Simulation summary

Crystal & Symmetry & Case & Theory & Remark & Result & measured \\
\hline
bcc Nb & - & - & PBEsol & - & density of states within about 0.4 eV of the Fermi level 1.350 states/eV per atom; Drude plasma energy (mean over directions) 9.406 eV; resistivity times mean free path, ρλ (mean over directions) 3.842 10⁻¹⁶ Ω m² & plasma energy 7.21 eV (from infrared Drude fit, optical), product of resistivity and mean free path 3.72 10⁻¹⁶ Ω m² (the material constant of Mayadas et al.) \\
stannite Cu2ZnGeS4 & - & - & PBEsol & - & density 4.485 g/cm³; mean distance to the nearest neighbour 2.268 Å; lattice constant a 5.257 Å; lattice constant c 10.54 Å; mean distance from the S site to its 4 nearest neighbours 2.279 Å & density 4.354 g/cm³ (stannite, 300 K, X-ray), a = 5.342, c = 10.513 Å (stannite, 300 K) \\
PtIn2 & Fm-3m & - & PBEsol & doubtful & electron-phonon coupling constant λ 0.322 & - \\
fcc Ca & - & (111)-plane biaxial strain: +2%, cell clamped out of plane & PBE+D4 & doubtful & Drude plasma energy (in the basal plane) 4.235 eV & - \\
D022 TiAl3 & - & at p = 6 GPa & PBEsol & - & lattice constant a 3.755 Å; lattice constant c 8.412 Å; density 3.606 g/cm³; mean distance to the nearest neighbour 2.656 Å; shortest distance from Al to its first shell of neighbours 2.656 Å; longest distance from Al to its first shell of neighbours 2.819 Å & TiAl3 (tetragonal, I4/mmm) at ambient pressure: a = 3.849 Å; TiAl3 (I4/mmm) at ambient pressure: density 3.3 g/cm³ \\
hexagonal TiB2 & - & -1.2% strain applied along the [1-100] axis & PET-MAD-S 1.6 (machine-learned potential) & - & energy relative to the unstrained cell 2.124 meV/atom; uniaxial stress, positive in tension -6.592 GPa & - \\
δ-Al3Ni2 & P-3m1, trigonal & at p = 6 GPa & LDA & - & density of states within about 0.2 eV of the Fermi level 0.245 states/eV per atom & - \\
B1 SrO & - & +1.5% biaxial strain parallel to (001) & LDA & - & hole mass (harmonic mean over directions) 0.800 m_e; energy relative to the unstrained cell 4.857 meV/atom; mean in-plane stress, positive in tension 3.212 GPa & - \\
TiRhCoAl & P4mm, tetragonal & - & MACE-MPA-0 (machine-learned potential) & without LO-TO splitting & highest zone-center phonon 352 cm-1 & - \\
Ca2ZnN2 & I4/mmm, tetragonal & at p = 16 GPa & PBEsol & - & lowest optical phonon at the zone centre (negative if imaginary) 155.5 cm⁻¹; mean lattice thermal conductivity at 300 K 24.63 W/(m K); lattice thermal conductivity across the c axis at 300 K 23.12 W/(m K); lattice thermal conductivity along the c axis at 300 K 27.64 W/(m K); mean lattice thermal conductivity at 300 K with a single isotope of each element 26.57 W/(m K) & - \\
Hf2ZrC2N & P3m1, trigonal & - & PBEsol & - & computed band gap 0.00 eV & - \\
Li2CN2 & I4/mmm, tetragonal & +3% biaxial strain parallel to (001) & HSE06 & - & computed smallest direct gap 4.830 eV & - \\